formula & symmetry & system & experimental value & theory & remark & result \\
\hline
Sc2InAlN4 & P4mm & - & - & MN12-SX & - & computed smallest valence-to-conduction band gap at the same k-point 1.767 eV \\
Ca3WO6 & C2/m, no. 12 & uniaxially strained by -1.5% along [100] & - & DFT (r2SCAN) & - & lattice parameter along the a axis 9.570 angstrom; unit-cell edge length b 5.718 angstrom; unit-cell edge length c 5.653 angstrom; D_calc 5.123 g/cm³; mean NN distance 2.036 angstrom; shortest bond length from O to its first coordination sphere 1.919 angstrom \\
CdZn3SnO6 & R3m, no. 160 & - & - & PBEsol0+SOC & - & computed energy gap 2.1 eV \\
tetragonal MoGe2 & - & - & MoGe2 (Pnma): volume 15.65 Å³/atom (diffraction) & PET-MAD-S 1.6 (machine-learned potential) & - & average volume per atom 15 Å3/atom \\
Ag2SnSb & R-3m, no. 166 & - & - & DFT (PBEsol) & - & in-plane ρ0 × λ (⊥ c) 11.49 10⁻¹⁶ Ω m²; out-of-plane (c-axis) ρλ product 8.285 10⁻¹⁶ Ω m² \\
zircon-type LuVO4 & - & uniaxially strained by -1.2% along [001] & unstrained LuVO4 (I41/amd): band gap 3.79 eV (normal-incidence reflectance maximum) & PBEsol+DMFT & - & computed energy gap 3.9 eV \\
HgMoO4 & C2/c, no. 15 & (100) in-plane biaxial strain of +2.4% & - & DFT (r2SCAN) & without LO-TO splitting & maximum zone-center phonon frequency (no LO-TO splitting) 938 1/cm \\
Ti6MoW3Al2 & I4mm, no. 107 & - & - & r2SCAN+SOC & - & enthalpy of formation -0.2 eV/atom \\
Y2AuAg & Fm-3m & - & - & PET-OMAD-S (machine-learned potential) & - & enthalpy of formation -0.6 eV/atom \\
Hg2Ga2Se3Te & R3m, no. 160 & - & - & optB86b-vdW & - & computed energy gap 0.0 eV \\
fcc Pd & - & - & volume 14.75 Å³/atom (diffraction) & CHGNet 0.3.0 (machine-learned potential) & - & average volume per atom 15 Å3/atom \\
BaPb3F8 & Pm-3m, no. 221 & - & - & TASK & - & electron effective mass m* 1.25 m₀ \\
BaScGaTe4 & P-42m, no. 111 & cell parameters taken from BaAlGaTe4 & - & hybrid DFT (HSE06) & - & computed energy gap 2.4 eV \\
CdZn2Se3 & P3m1 & at 4.5 GPa & - & QSGW & - & computed energy gap 2.7 eV \\
Sc2IrAg & Fm-3m, no. 225 & - & - & DFT (r2SCAN) & - & D_calc 9.017 g/cm³; mean NN distance 2.857 angstrom; lattice parameter along the a axis 6.598 angstrom; ⟨d⟩ from the Ag site to its 8 NNs 2.857 angstrom \\
BaRuNiGe2 & I-4m2 & - & - & DFT (PBEsol) & - & ρ(300 K) 28 micro-ohm cm \\
HgF & I4/mmm, no. 139 & at 8 gigapascals & - & LDA+SOC & - & lowest zone-center optical phonon frequency (negative if imaginary) 44.43 1/cm \\
B19 TiAu & Pmma & -2% biaxial strain in the (100) plane & - & hybrid DFT (HSE06) & - & magnetic moment per atom 0.6 μB/atom \\
SrCaPt3Cu & R3m, no. 160 & - & - & DFT (r2SCAN) & - & density of electronic states g(E) within roughly 0.4 eV on either side of the Fermi level 0.445 states/eV per atom; maximum zone-centre vibrational frequency of the computational cell 217.6 1/cm; E_mix (ref. Ca2Pt3Cu and Sr2Pt3Cu, both R-3m) 9.713 meV per atom \\
HfTi3Si2C6 & P3m1 & - & - & WC & - & average volume per atom 12 Å3/atom \\
TiIrCoAl & F-43m, no. 216 & at 12 gigapascals & - & DFT (r2SCAN) & - & lattice parameter along the a axis 5.890 angstrom; D_calc 10.60 g/cm³; mean NN distance 2.550 angstrom; shortest bond length from Ti to its first coordination sphere 2.550 angstrom; longest Ti–X distance (X = first-shell neighbor) 2.550 angstrom; relative volume variation -5.025 % \\
PbSi4C & Imm2 & -3.6% uniaxial strain along [010] & - & DFT (r2SCAN) & doubtful: the k-mesh, or the interpolation on it, may be too coarse; without LO-TO splitting & maximum zone-center phonon frequency (no LO-TO splitting) 614 1/cm \\
Ge4S2SeTe & P4mm, no. 99 & - & - & v2-sregTM & - & computed smallest valence-to-conduction band gap at the same k-point 0.468 eV \\
LaLuV2O8 & I-4m2, no. 119 & (001) in-plane biaxial strain of -0.5% & - & PET-MAD-S 1.6 (machine-learned potential) & - & average volume per atom 14 Å3/atom \\